First-principles data

1. rock-salt calcium telluride, S_Te, 1/16 substitution: HSE06@PBE calculated largest energy gap near the Fermi level 2.478 eV, calculated highest occupied to lowest unoccupied eigenvalue gap 2.478 eV [experiment: undoped CaTe (Fm-3m): optical gap 4.1 eV]